First-principles data

| crystal | symmetry | case | experiment | method | remark | result |
|---|---|---|---|---|---|---|
| ordered Cd0.875Zn0.125O | P4/mmm, No. 123 | - | - | DFT (LDA) | doubtful: the average over energy may be far from the value at the Fermi level itself, and can even change the other way | density of states within about 0.4 eV of the Fermi energy 0.227 states/eV per atom |
| ordered W0.5Mo0.5Ge2 | P4/mmm, No. 123 | (110)-oriented surface, 9.3 Å thin film | - | DFT-r2SCAN | - | workfunction 4.35 eV |
| SrY2O4 (strontium yttrate) | Cmcm, No. 63 | - | - | DFT (LDA) | doubtful: it includes the strain energy of another functional's geometry | formation enthalpy -3.72 eV atom⁻¹ |
| Sc4Ir2Si | R-3m, No. 166 | - | - | MACE-MPA-0 (machine-learned potential) | - | atomic volume 18.8 Å³/atom |
| Hf2Rh2Au | P4/mbm, No. 127 | (100)-oriented surface, 11.0 Å thin film | - | HSE12 | doubtful: it includes the strain energy of another functional's geometry | surface formation energy 1.88 J m-2 |
| rocksalt plutonium antimonide | - | (001)-oriented surface, 12.3 Å thin film | - | HSE12 | - | density of states within about 0.2 eV of the Fermi energy 0.103 states/eV per atom; electron spin polarization in an energy window around E_F 78.15 %; highest spin moment of any atom 4.873 μ_B |
| Ga2AlN2P | Imm2, No. 44 | neutral aluminum-site vacancy (V_Al), cell size N_atoms = 30 | - | DFT-HSE06 | - | largest atomic shift in the host crystal 0.559 Å |
| Ag4Al7 | P1 | neutral Al-on-Ag antisite (site 3 of 4), 33-atom cell, Al-rich | - | DFT (LDA) | doubtful: it includes the strain energy of another functional's geometry | formation energy E_f 0.09 eV |
| ordered CsK0.5Rb0.5HgTe | P4222, No. 93 | - | - | DFT-r2SCAN | - | electron effective mass 0.51 m_0 |
| La3Se4 | I-43d | - | - | DFT-HSE06 | - | density of states within about 0.4 eV of the Fermi energy 0.597 states/eV per atom |
| GeP (germanium monophosphide) | P-3m1, No. 164 | nanosheet, 1 monolayer | - | rev-vdW-DF2 | - | electron effective mass 0.34 m_0 |
| CsInBr3 | Fm-3m, No. 225 | (110)-oriented surface, 12.1 Å thin film | - | DFT-r2SCAN | - | calculated lowest direct band-gap energy E_dir 0.830 eV |
| Ti2CrSi2 | P4/mbm, No. 127 | - | - | SevenNet-0 (machine-learned potential) | - | shear modulus (VRH average) 57.56 GPa; Hill Young's modulus E_H 155.0 GPa; C11 241.3 GPa; C12 128.2 GPa; C13 146.8 GPa; C33 191.2 GPa |
| ordered Hf0.5Zr0.5N | P-6m2, No. 187 | lead on the hafnium site (Pb_Hf), 1 in every 9 substituted | - | DFT-r2SCAN | - | density of states within about 0.4 eV of the Fermi energy 0.246 states/eV per atom |
| IrCoAl2 | P4/mmm, No. 123 | - | - | DFT-r2SCAN | doubtful | density of states within about 0.4 eV of the Fermi energy 0.218 states/eV per atom; electron spin polarization in an energy window around E_F 27.62 %; highest spin moment of any atom 0.876 μ_B |
| Zr4SnS8 | R-3m, No. 166 | neutral zirconium self-interstitial (Zr_i), vs. pure elements, 26 atoms/cell | - | DFT-PBEsol | - | formation energy E_f -1.34 eV |
| TiS3 (titanium trisulphide) | P21/m, No. 11 | bismuth on the titanium site (Bi_Ti), 1 in every 8 substituted | undoped TiS3 (P21/m): band gap 1.3 eV | HSE06+D3(BJ) | doubtful: a hybrid seldom loses a moment, so this one has probably kept a false state from its start | calculated widest band gap in the vicinity of the Fermi level 1.102 eV; calculated energy of the lowest unoccupied state relative to the highest occupied state 0.000 eV; net spin magnetisation per cell 0.000 μ_B; highest spin moment of any atom 0.000 μ_B |
| Hf5S8Se2 | C2/m | - | - | HISS | doubtful | electron effective mass 0.60 m_0 |
| VPt9Pd2 | P4/mmm, No. 123 | iron on the vanadium site (Fe_V), 1 in every 4 substituted | - | DFT-PBEsol | - | density of states within about 0.4 eV of the Fermi energy 1.279 states/eV per atom; electron spin polarization in an energy window around E_F -2.42 %; highest spin moment of any atom 3.252 μ_B |
| scheelite-type hafnium germanate | - | magnesium on the hafnium site (Mg_Hf), 1 in every 4 substituted | - | DFT-PBEsol | - | net spin magnetisation per cell 2 μ_B; highest spin moment of any atom 0.180 μ_B |
| Sc2Mn2Ga2C | C2/m, No. 12 | (100)-oriented surface, 8.7 Å thin film | - | DFT-PBEsol | doubtful | net magnetic moment μ 0.37 μB per atom |
| ScBi2SbTe6 | Pm, No. 6 | - | - | HSE06+D3 | - | calculated energy gap 1.01 eV |
| BaMgBiH | P3m1, No. 156 | (11-20)-oriented surface, 4.8 Å thin film | - | DFT-r2SCAN | - | electron affinity 2.49 eV |
| Pt3B | P6322 | - | - | WC | - | density of states within about 0.4 eV of the Fermi energy 0.420 states/eV per atom |
| Pt6PdSn | P4/mmm, No. 123 | cadmium on the tin site (Cd_Sn), 1 in every 4 substituted | - | r2SCAN+SOC | - | density of states within about 0.4 eV of the Fermi energy 0.953 states/eV per atom |
| BaLaNO | R3m, No. 160 | - | - | MACE-MPA-0 (machine-learned potential) | without LO-TO splitting | maximum zone-center phonon frequency (no LO-TO splitting) 413 cm-1 |
| Cd3Zn3Se2Te4 | P3m1, No. 156 | manganese on the zinc site (Mn_Zn) (site 2 of 3), 1 in every 9 substituted | - | DFT-r2SCAN | - | unit cell dimension a 4.373 Å; unit-cell edge length c 21.71 Å; mean dopant–neighbour distance over the 4 closest atoms 2.727 Å; change in average atomic volume 0.613 % |
| Ag2Au6Al | Immm, No. 71 | - | - | DFT-r2SCAN | doubtful: the cell and its end members may not have kept one structure | alloy formation enthalpy from the I4/mmm parent compounds Ag8Al and Au8Al -46.03 meV/atom |
| GeSe2 (germanium(IV) selenide) | P41212, No. 92 | - | - | vdW-DF-cx | - | m_h* (harmonic average over directions) 0.691 m_0 |
| Hf2Co3Si4 | P21/c, No. 14 | (001)-oriented surface, 9.6 Å thin film | - | r2SCAN-L | - | workfunction 4.45 eV |
| smirnite (Bi2TeO5) | - | phosphorus on the bismuth site (P_Bi) (3-fold site), 1 in every 8 substituted | undoped Bi2TeO5 (Aem2): band gap 3.21 eV | DD-r2SCANH | - | calculated widest band gap in the vicinity of the Fermi level 2.949 eV; calculated energy of the lowest unoccupied state relative to the highest occupied state 2.949 eV |
| BaIn2O4 | Fd-3m, No. 227 | neutral oxygen self-interstitial (O_i), cell size N_atoms = 28 | - | DFT-r2SCAN | - | largest atomic shift in the host crystal 0.740 Å |